Calculated properties

## monoclinic MoZr4N5 (C2/m), using the HfZr4N5 cell parameters
r²SCAN results
average DOS within approximately ±0.2 eV of the Fermi level: 0.433 states/eV per atom

## orthorhombic AgTaW2 (Cmm2)
GGA-PBEsol results
cell volume per atom: 16 Å³/atom

## monoclinic ordered In0.5Al0.5Sb (Cm), (100) biaxial strain, ε = +1%
r²SCAN results
average DOS within approximately ±0.2 eV of the Fermi level: 0.411 states/eV per atom

## orthorhombic Nb2O5 (Cmmm)
GGA-PBE results
remark: doubtful; without LO-TO splitting
maximum zone-center phonon frequency (no LO-TO splitting): 782 cm-1
experiment: Nb2O5 (H, P2/m): highest zone-centre phonon 995 cm⁻¹ (298 K)

## tetragonal Ce3HfO8 (P4/mmm)
PBE+U+D3(BJ)-ATM results
theoretical smallest direct gap: 2.285 eV

## cubic ordered Nb0.5Ta0.5 (Pm-3m)
DFT-LDA results
elastic stiffness coefficient c44: 43.21 GPa
Poisson's ratio from the Hill-averaged bulk and shear moduli: 0.387
polycrystalline longitudinal sound velocity: 4.570 km s⁻¹
shear sound speed (polycrystalline): 1.959 km s⁻¹
elastic-constant Debye temperature TD: 254.5 K
experiment: Nb0.5Ta0.5 (alloy, Im-3m): Debye temperature 239 K (calorimetric, T³ term of normal-state heat capacity)

## rhombohedral Mg2SnGeO6 (R3), +2% uniaxial deformation along [11-20], cell otherwise fixed
GGA-PBEsol results
theoretical smallest direct gap: 2.883 eV

## trigonal ordered In0.5Al0.5N (P3m1), (11-20) biaxial strain, ε = -2%
GGA-PBE results
cell volume per atom: 13 Å³/atom

## trigonal SrAl2Ge2 (P-3m1)
GGA-PBE results
cell volume per atom: 24 Å³/atom

## CuAuSn6Bi2 (C2)
GGA-PBEsol results
average DOS within approximately ±0.2 eV of the Fermi level: 0.465 states/eV per atom

## trigonal ordered Cd0.5Zn0.5Te (P3m1), (0001) biaxial strain, ε = -0.8%
bond-order (force field) results
remark: without LO-TO splitting
maximum zone-center phonon frequency (no LO-TO splitting): 228 cm-1

## HfZrS4, sheet
DFT-LDA results
CBM depth below vacuum: 5.7 eV

## α-CsPbCl3, under an applied pressure of 2 GPa
HSE06@PBE results
theoretical smallest direct gap: 2.394 eV

## wurtzite InN, (10-10) biaxial strain, ε = +1.5%
PBE+D3(BJ) results
remark: without LO-TO splitting
maximum zone-center phonon frequency (no LO-TO splitting): 542 cm-1
experiment: InN (F-43m): highest zone-centre phonon 457 cm⁻¹ (film, Raman scattering)

## GdPd3 (Pm-3m), +1.6% biaxial strain in the (110) plane
MACE-MPA-0 (machine-learned potential) results
cell volume per atom: 18 Å³/atom
experiment: unstrained GdPd3 (Pm-3m): volume 16.98 Å³/atom (diffraction)

## hexagonal MgCoIr3O8 (P63mc)
PBE+U results
largest local magnetic moment (spin contribution): 2.660 μB